{"formula": "CrN (chromium nitride)", "sg": "#139", "case": "-1% [100] uniaxial strain", "xc": "r²SCAN", "volume [Å³ per atom]": 9, "experiment": "unstrained CrN (Fm-3m): volume 8.92 Å³/atom (diffraction)"}
{"formula": "Tl2Cu2HfSe4", "sg": "#12", "xc": "r²SCAN", "volume [Å³ per atom]": 23}
{"formula": "Ti2PdNiSi4", "sg": "#6", "case": "-2.4% [010] uniaxial strain", "xc": "BEEF-vdW", "volume [Å³ per atom]": 14}
{"formula": "KTlCdSnTe4", "sg": "#23", "xc": "GGA-PBEsol", "volume [Å³ per atom]": 32}
{"formula": "Ta3AgAu", "sg": "Fmm2", "case": "I4mm order", "xc": "r²SCAN", "volume [Å³ per atom]": 18}
{"formula": "In3GaTeS3", "sg": "Pm", "case": "-1% biaxial strain in the (001) plane", "xc": "r²SCAN", "volume [Å³ per atom]": 26}
{"formula": "Ag4SnSiS2Te4", "sg": "#8", "xc": "r²SCAN", "volume [Å³ per atom]": 28}
{"formula": "PtIr2Ge4", "sg": "#166", "xc": "HSE", "volume [Å³ per atom]": 17}
{"formula": "MnP-type PdSn", "case": "+0.75% [100] uniaxial strain", "xc": "PET-MAD-S 1.6 (machine-learned potential)", "volume [Å³ per atom]": 20, "experiment": "unstrained PdSn (Pnma): volume 18.74 Å³/atom (diffraction)"}
{"formula": "C4H12Br4FeAs", "sg": "#216", "case": "under 1 GPa", "xc": "PET-OMat-S+D3(BJ) (machine-learned potential)", "volume [Å³ per atom]": 14}
{"formula": "Cu3AsCl3", "sg": "Pm", "xc": "PET-OMAD-S (machine-learned potential)", "volume [Å³ per atom]": 21}
{"formula": "C10H10Cl2HgN6O2", "sg": "#2", "case": "under 3 GPa", "xc": "PET-OMAD-S+D3(BJ) (machine-learned potential)", "volume [Å³ per atom]": 9, "experiment": "C10H10Cl2HgN6O2 (P-1) at ambient pressure: volume 11.54 Å³/atom (298 K, diffraction)"}
{"formula": "VMo2S4", "sg": "#12", "case": "-1.2% [001] uniaxial strain", "xc": "GGA-PBEsol", "volume [Å³ per atom]": 15, "experiment": "unstrained VMo2S4 (C2/m): volume 16.03 Å³/atom (diffraction)"}
{"formula": "Cu3VO4 (copper(I) vanadate)", "sg": "#121", "xc": "r²SCAN", "volume [Å³ per atom]": 12}
{"formula": "AgCu5P", "sg": "#123", "case": "+2.4% (100) biaxial strain", "xc": "r²SCAN", "volume [Å³ per atom]": 13}
{"formula": "HfAuF6", "sg": "R-3", "xc": "SevenNet-0 (machine-learned potential)", "volume [Å³ per atom]": 17}
{"formula": "HfMn2AsP", "sg": "#107", "xc": "MACE-MPA-0 (machine-learned potential)", "remark": "doubtful: it relaxed to a cell whose proportions differ from the given one's by over 8%", "volume [Å³ per atom]": 14}
{"formula": "15R-zinc sulfide", "xc": "PET-OMat-S+D3(BJ) (machine-learned potential)", "volume [Å³ per atom]": 19, "experiment": "volume 19.85 Å³/atom (15-layer polytype, diffraction)"}
{"formula": "Zr4CN3", "sg": "#65", "xc": "MS0", "volume [Å³ per atom]": 12}
{"formula": "Pb2HgS2Cl2", "sg": "C2/m", "xc": "r²SCAN", "volume [Å³ per atom]": 30}
{"formula": "SbGa3Se4Te2", "sg": "#8", "case": "+1.6% [100] uniaxial strain", "xc": "r²SCAN", "volume [Å³ per atom]": 30}
{"formula": "Ba2PbTeO6", "sg": "#12", "xc": "SevenNet-0 (machine-learned potential)", "volume [Å³ per atom]": 17}
{"formula": "Co4NiCu3", "sg": "#166", "case": "+0.5% (10-10) biaxial strain", "xc": "PET-OMat-S (machine-learned potential)", "volume [Å³ per atom]": 11}
{"formula": "NiWS4", "sg": "#13", "xc": "r²SCAN", "volume [Å³ per atom]": 17}
{"formula": "Ni3Sn2In", "sg": "#63", "xc": "GGA-PBEsol", "volume [Å³ per atom]": 17}
{"formula": "Zr2Ta3NbN2", "sg": "#99", "case": "+1.6% (001) biaxial strain", "xc": "GGA-PBEsol", "volume [Å³ per atom]": 15}
{"formula": "Be2Zn3Se2Te3", "sg": "#160", "xc": "PET-OMat-S (machine-learned potential)", "volume [Å³ per atom]": 25}
{"formula": "Hf6RhIn2", "sg": "#189", "xc": "SevenNet-0 (machine-learned potential)", "volume [Å³ per atom]": 21}
{"formula": "Y2VNiO6", "sg": "#148", "xc": "GGA-PBEsol", "remark": "doubtful", "volume [Å³ per atom]": 11}
{"formula": "CeCoSb2", "sg": "#129", "xc": "GGA-PBEsol", "volume [Å³ per atom]": 22}
{"formula": "Ni3AgSn2Sb", "sg": "#8", "case": "under 12 GPa", "xc": "WC", "volume [Å³ per atom]": 16}
{"formula": "Na2H16SO12", "sg": "#2", "xc": "r²SCAN+D3(BJ)", "remark": "doubtful: the cell isn't fully relaxed", "volume [Å³ per atom]": 8, "experiment": "volume 8.45 Å³/atom (293 K, diffraction)"}